Computed values

Crystal & Space group & System & Theory & Remark & Result & experimental value \\
\hline
ordered CdS0.5Se0.5 & P63mc, #186 & - & PBEsol & doubtful & cell length c 13.74 angstrom & - \\
Mn2HfTiO6 & R3, #146 & (0001) biaxial strain, ε = -0.5% & LDA & - & a-axis length 5.101 angstrom; cell length c 14.03 angstrom; D_calc 6.812 g/cm^3; average nearest-neighbour interatomic distance 1.966 angstrom; shortest center-to-vertex distance in the O coordination polyhedron 1.913 angstrom; d_max from O to its first coordination shell 2.206 angstrom & - \\
ScZnInC2 & P-4m2, #115 & - & HSE06 & - & calculated band gap E_g 1.21 eV & - \\
monoclinic GaAlO3 & C2/m & - & PBE & - & calculated band gap E_g 3.39 eV & GaAlO3 (alloy, R-3c): band gap 6.45 eV (film, XPS energy-loss onset) \\
Cd2AsCl & R-3m, #166 & - & WC & - & near-Fermi-level density of states (DOS, window half-width ≈ 0.2 eV) 0.211 states/eV per atom; mean Fermi speed 5.675 10⁵ m/s & - \\
La3PbC & Pm-3m, #221 & - & PBE & - & Poisson's ratio from the Hill-averaged bulk and shear moduli 0.235; longitudinal wave speed c_L in a polycrystal 3.947 km s⁻¹; polycrystalline transverse sound velocity 2.324 km s⁻¹; Debye temperature from elastic constants 248.7 K & - \\
InGaAl2O6 & R3, #146 & +3% strain applied along the [11-20] axis & PBE & - & cell length c 13.42 angstrom; D_calc 5.474 g/cm^3; average nearest-neighbour interatomic distance 1.930 angstrom; shortest center-to-vertex distance in the Ga coordination polyhedron 1.968 angstrom; d_max from Ga to its first coordination shell 2.133 angstrom; average transverse strain -0.786 % & - \\
4H-ZnS & - & (0001) biaxial strain, ε = -1.5% & PET-OMat-S (machine-learned potential) & - & softest optical mode frequency at q = 0 (negative if unstable) 55.91 cm-1 & - \\